Calculated properties

When Fe3Pt7 (C2/m) is calculated with r²SCAN, the maximum local moment m_max is 3.44 μ_B, the saturation magnetisation μ_0M_s is 0.98 T, the spin polarization ratio at the Fermi energy (absolute value) is 27 % and the E(lowest non-FM order) − E(FM) is 55 meV per magnetic atom.

When monoclinic FeAsO₄ is calculated with r²SCAN+U, the maximum local moment m_max is 3.90 μ_B, the saturation magnetisation μ_0M_s is 0.00 T and the E(lowest non-FM order) − E(FM) is -34 meV per magnetic atom. Measurements on it find an ordered moment of 4.01 μB (for Fe, 4.2 K, time-of-flight neutron powder diffraction).

We ran r²SCAN on CoSi₁₅(CN₂)₈N₁₆ (P1, No. 1) and found that its maximum local moment m_max is 2.80 μ_B, its saturation magnetisation μ_0M_s is 0.00 T and its E(lowest non-FM order) − E(FM) is -1 meV per magnetic atom.

We ran r²SCAN on AgSn₁₁O₂₄ (P2/m, No. 10) and found that its maximum local moment m_max is 0.25 μ_B, its saturation magnetisation μ_0M_s is 0.00 T and its E(lowest non-FM order) − E(FM) is -22 meV per magnetic atom.

We ran r²SCAN on K₂NpO₄ (I4/mmm, No. 139) and found that its maximum local moment m_max is 0.93 μ_B, its saturation magnetisation μ_0M_s is 0.00 T and its E(lowest non-FM order) − E(FM) is -13 meV per magnetic atom.

When Gd₃ZrO (Pm3̄m, No. 221) is calculated with r²SCAN, the maximum local moment m_max is 7.06 μ_B, the saturation magnetisation μ_0M_s is 0.00 T, the spin polarization ratio at the Fermi energy (absolute value) is 0.00 % and the E(lowest non-FM order) − E(FM) is -29 meV per magnetic atom.

When Pr2NiO4 (I4/mmm) is calculated with r²SCAN+U (remark: 4f moments left out), the maximum local moment m_max is 1.59 μ_B, the saturation magnetisation μ_0M_s is 0.00 T and the E(lowest non-FM order) − E(FM) is -147 meV per magnetic atom.

When ScVGe (I4/mmm) is calculated with r²SCAN, the maximum local moment m_max is 1.81 μ_B, the saturation magnetisation μ_0M_s is 0.00 T, the spin polarization ratio at the Fermi energy (absolute value) is 0.00 % and the E(lowest non-FM order) − E(FM) is -160 meV per magnetic atom.